DFT results

| Crystal | Symmetry | Case | experiment | Functional | Lowest photon energy hν with α ≥ 10 μm⁻¹ [eV] | Reflectivity at 589 nm [%] | Index of refraction at 589 nm | Extinction coefficient at 589 nm | Index of refraction at 193 nm | Extinction coefficient at 193 nm |
|---|---|---|---|---|---|---|---|---|---|---|
| SrLaBiZrO₆ | R3 | - | - | vdW-DF2 | 3.736 | 16.42 | 2.363 | 0.000 | 1.745 | 1.396 |
| TeSe₃O₈ | Pm | +1% [010] uniaxial strain | - | rev-vdW-DF2 | 3.677 | 17.37 | 2.429 | 0.000 | 1.716 | 1.610 |
| TiSe₂ | Pbcn | - | TiSe2 (P-3m1): refractive index 5.92 | DFT (r2SCAN) | 0.805 | 48.78 | 3.128 | 2.718 | 0.988 | 1.351 |
| Rb4Te3Se | Pm | on the lattice of Cs4Te3Se | - | DFT (PBEsol) | 1.549 | 16.53 | 1.897 | 0.835 | 1.290 | 1.458 |
| KRbU₂O₆ | Fm3̄m | +3% axial strain along [111] at fixed cross-section | - | DFT (PBEsol) | 2.945 | 17.79 | 2.459 | 0.002 | 1.815 | 1.287 |
| Ca₂CuInO₃S | P4/nmm | cell parameters taken from Sr₂CuInO₃S | - | DFT (PBEsol) | 2.478 | 20.28 | 2.593 | 0.318 | 1.827 | 1.610 |
| AuCuBi₂O₂S₂ | P4̄m2 | - | - | r2SCAN+D3(BJ) | 1.630 | 35.26 | 3.657 | 0.953 | 2.272 | 2.176 |
| LaBiAl2O6 | P-3m1 | - | - | evGW0@r2SCAN | 5.371 | 11.66 | 2.037 | 0.000 | 2.482 | 0.812 |
| hexagonal LiO | - | +1.5% [11̄00] uniaxial strain | - | DD-r2SCANH | 7.471 | 4.892 | 1.568 | 0.000 | 1.743 | 0.001 |
| alpha-CO | - | -2.4% [001] uniaxial strain | CO (P213): refractive index 1.3 (film, at 632.8 nm, 20 K, laser interferometry) | r2SCAN+D3(BJ) | 6.410 | 3.114 | 1.429 | 0.000 | 1.900 | 0.155 |